DFT results

| formula | space group | case | method | calculated band gap [eV] | lab value |
|---|---|---|---|---|---|
| rhombohedral WS2 | - | at 2 gigapascals | r²SCAN+D3(BJ) | 1.01 | WS2 (3R, R3m) at ambient pressure: optical gap 2.07 eV |
| Sc4GaN5 | Immm | on the lattice of Sc4InN5 | r2SCAN | 0.84 | - |
| NaInSnO4 | I-4, tetragonal | using the NaInGeO4 cell parameters | SCAN0 | 4.45 | - |
| Al2SiO5 | Cmcm, orthorhombic | - | HSE06 | 7.66 | Al2SiO5 (Pnma): band gap 9.1 eV (single crystal, XPS valence edge plus core-level electron energy loss onset) |
| GeS2 | I-42d, tetragonal | - | DD-RSH-CAM | 4.22 | GeS2 (phase not stated): band gap 3.4 eV |
| Nb4C2SeSTe2 | Cm | +1% biaxial strain in the (100) plane | r²SCAN+D3(BJ) | 0.00 | - |
| Ga2AlSbTe3 | Cm, monoclinic | using the Ga2AlAsTe3 cell parameters | HSE06 | 0.87 | - |
| Mg2CdPt3Zn2 | Immm, orthorhombic | - | HSE06 | 0.00 | - |
| ordered GaTe0.5Se0.5 | P-6m2, hexagonal | +2.4% axial strain along [11-20] at fixed cross-section | GW (G₀W₀@r²SCAN) | 1.07 | GaTe0.5Se0.5 (alloy, monoclinic, C2/m): band gap 1.8 eV (nanostructure, photoluminescence) |
| Pb3S2Se | P-3m1, trigonal | - | B3LYP | 1.34 | - |
| ordered Sn0.75Ge0.25O2 | P-4m2, tetragonal | +1% (110) biaxial strain | N12 | 1.07 | - |
| Zr2N | I41/amd, tetragonal | +3% (001) biaxial strain | PBEsol | 0.00 | - |